Simulation summary

At the r²SCAN+D3(BJ) level, AgCu$_3$Pd$_2$ (I4/mmm) shows a formation energy from the elements of -0.08 eV atom⁻¹. At the RPA@r²SCAN level, CrLi$_2$O$_4$Pb (I-42m) shows a formation energy from the elements of -1.86 eV atom⁻¹. According to r2SCAN, Pb4GeSe3Te2 (R-3m) has a formation energy from the elements of -0.47 eV atom⁻¹. According to RPA@r²SCAN, Se$_2$Si (I-42d) (remark: doubtful: it includes the strain energy of another functional's geometry) has a formation energy from the elements of -0.51 eV atom⁻¹. When Se2Si (Ibam) is measured, the formation enthalpy is -0.61 eV/atom (298 K, thermochemical tables). According to SevenNet-l3i5 (machine-learned potential), C$_2$V$_2$W (Cmc2$_1$) has a formation energy from the elements of -0.34 eV atom⁻¹. At the MACE-MPA-0 (machine-learned potential) level, TiFe2Ga (P4/mmm) shows a formation energy from the elements of -0.30 eV atom⁻¹. At the r2SCAN level, In2Sb2Se3Te3 (Imm2) shows a formation energy from the elements of -0.13 eV atom⁻¹. At the r2SCAN level, Ba$_2$GeSiTe$_6$ (P-1) (100% unlike-species pairs, P-1 ordering) shows a formation energy from the elements of -0.86 eV atom⁻¹. At the HSE06 level, AgHf$_3$Mn$_2$ (P4/mmm) shows a formation energy from the elements of 0.32 eV atom⁻¹. According to PET-OMat-S (machine-learned potential), Al$_3$AsGaP$_3$ (Pm) has a formation energy from the elements of -0.54 eV atom⁻¹. At the PBEsol level, In$_5$TiZr$_4$ (P4/mmm) shows a formation energy from the elements of -0.35 eV atom⁻¹. At the LDA level, B$_2$C$_8$HgN$_8$ (P-3m1) (remark: doubtful: it includes the strain energy of another functional's geometry) shows a formation energy from the elements of 0.43 eV atom⁻¹. At the r2SCAN level, Zn4SiGeO8 (C2/m) shows a formation energy from the elements of -1.95 eV atom⁻¹. According to vdW-DF-C09, Al$_3$GaPd$_2$Sc$_3$ (P-6) has a formation energy from the elements of -0.81 eV atom⁻¹. At the PET-OMat-S (machine-learned potential) level, Cr$_6$Ge$_6$Nb (P6/mmm) shows a formation energy from the elements of -0.09 eV atom⁻¹. At the HSE06 level, CPbSi$_4$ (P3m1) (remark: doubtful: it includes the strain energy of another functional's geometry) shows a formation energy from the elements of 0.32 eV atom⁻¹.